With MS2, we obtain for ZnIn₂Te₄ (zinc indium telluride) [I4̄] an enthalpy of formation of -0.33 eV atom⁻¹. Calculations on Ge₂MnNa₂Se₆ [I4/mcm] with r²SCAN+D3 (remark: D3 may have made this false) yield an enthalpy of formation of -0.76 eV atom⁻¹. With PET-OMat (a learned potential that was trained on PBE), at its own relaxed structure and not DFT's, we obtain for C14 HfMn₂ an enthalpy of formation of -0.26 eV atom⁻¹. Experimentally, it has a formation enthalpy of -60.9 kJ/mol (powder, high-temperature direct synthesis calorimetry). Calculations on pyrite-type PtSb2 [Pa-3] with r²SCANh yield an enthalpy of formation of -0.59 eV atom⁻¹. In the lab, it shows a formation enthalpy of -159.6 kJ/mol (powder, high-temperature direct synthesis calorimetry). With GGA-PBE, we obtain for MnPS3 [C2/m] an enthalpy of formation of -0.41 eV atom⁻¹. With GGA-PBEsol, we obtain for antifluorite dipotassium monoxide an enthalpy of formation of -1.07 eV atom⁻¹. As measured, it has a formation enthalpy of -363 kJ/mol (cubic). With rev-vdW-DF2, we obtain for Zn2MoO4(SeO3) [P21] an enthalpy of formation of -1.57 eV atom⁻¹. Calculations on Ti2GeC MAX phase [P63/mmc] with optB88-vdW yield an enthalpy of formation of -0.86 eV atom⁻¹. With rev-vdW-DF2, we obtain for Mg₃N₄SiSr [I4₁/a] an enthalpy of formation of -1.13 eV atom⁻¹. Calculations on weissbergite (thallium antimony disulfide) [P1̄] with GGA-PBE yield an enthalpy of formation of -0.34 eV atom⁻¹. With r²SCAN+D4, we obtain for Na2CdSnS4 [C2] an enthalpy of formation of -0.95 eV atom⁻¹. Calculations on GaS₉SbSm₄ [Aea2] with BEEF-vdW yield an enthalpy of formation of -1.59 eV atom⁻¹. With vdW-DF2, we obtain for CdSb [Pbca] an enthalpy of formation of -0.05 eV atom⁻¹. When CdSb (Pbca) is measured, the formation enthalpy is -14.4 kJ/mol (298 K). With PET-OMat (a learned potential that was trained on PBE), at its own relaxed structure and not DFT's, we obtain for In₂Te₃ (indium sesquitelluride) [Imm2] an enthalpy of formation of -0.32 eV atom⁻¹. Measurements on In2Te3 (F-43m) find a formation enthalpy of -191.6 kJ/mol (298.15 K). With vdW-DF3-opt2, we obtain for Cr₅Ge₃ [I4/mcm] an enthalpy of formation of 0.02 eV atom⁻¹. Calculations on Ir₂S₃ (diiridium trisulfide) [Pbcn] with GGA-PBEsol yield an enthalpy of formation of -0.46 eV atom⁻¹. Experimentally, it has a formation enthalpy of -240 kJ/mol (298 K, thermochemical tables). Calculations on chalcopyrite AISe with r²SCAN+D4 yield an enthalpy of formation of -0.52 eV atom⁻¹. In experiments on AgInSe2 (I-42d), the formation enthalpy is -241.8 kJ/mol. With MS2, we obtain for aragonite-type strontium carbonate an enthalpy of formation of -2.32 eV atom⁻¹. In the lab, it shows a formation enthalpy of -1218 kJ/mol (strontianite, 298 K). With optB88-vdW, we obtain for chalcopyrite ZnSnP2 [I-42d] an enthalpy of formation of -0.22 eV atom⁻¹. As measured, it has a formation enthalpy of -86.6 kJ/mol. Calculations on Fe3Si [Fm-3m] with BLYP yield an enthalpy of formation of -0.14 eV atom⁻¹. Experimentally, it has a formation enthalpy of -93.8 kJ/mol, or -0.243 eV/atom (298 K). With r²SCAN+D3, we obtain for cubic perovskite potassium trifluorocobaltate(II) an enthalpy of formation of -2.64 eV atom⁻¹. Calculations on Bi2Hg3S2Cl8 [C2/m] with RPBE (remark: it relaxed far from the starting structure) yield an enthalpy of formation of -0.66 eV atom⁻¹. Calculations on PbBrF [P4/nmm] with HSE yield an enthalpy of formation of -1.72 eV atom⁻¹. Calculations on orthorhombic iridium monosilicide with BEEF-vdW yield an enthalpy of formation of -0.66 eV atom⁻¹. Measurements on it find a formation enthalpy of -127.6 kJ/mol, or -0.6612 eV/atom (powder, high-temperature mixing calorimetry). With B3LYP, we obtain for Heusler MnRh₂Sn [Fm3̄m] an enthalpy of formation of -0.69 eV atom⁻¹. Calculations on Cs2Ba3(P2O7)2 [P212121] with GGA-PBE yield an enthalpy of formation of -2.62 eV atom⁻¹. Calculations on CdI2-type cobaltous iodide with r²SCANh yield an enthalpy of formation of -0.47 eV atom⁻¹. Measurements on it find a formation enthalpy of -88.7 kJ/mol (298 K). Calculations on rocksalt iron monoxide with GGA-PBEsol yield an enthalpy of formation of -0.89 eV atom⁻¹. Experiment gives it a formation enthalpy of -263.68 kJ/mol (298 K). Calculations on zircon dysprosium orthovanadate with HSEsol yield an enthalpy of formation of -3.23 eV atom⁻¹. With PBE0, we obtain for CdI2-type titanium(IV) telluride an enthalpy of formation of -0.84 eV atom⁻¹. As measured, it has a formation enthalpy of -50.9 kcal/mol. Calculations on fluorite-type CoSi2 [Fm-3m] with r²SCAN0 yield an enthalpy of formation of -0.18 eV atom⁻¹. In the lab, it shows a formation enthalpy of -23.6 kcal/mol (CaF2 type, 298 K). With OFR2, we obtain for zincblende mercury(II) selenide an enthalpy of formation of -0.22 eV atom⁻¹. In the lab, it shows a formation enthalpy of -59.5 kJ/mol (298 K).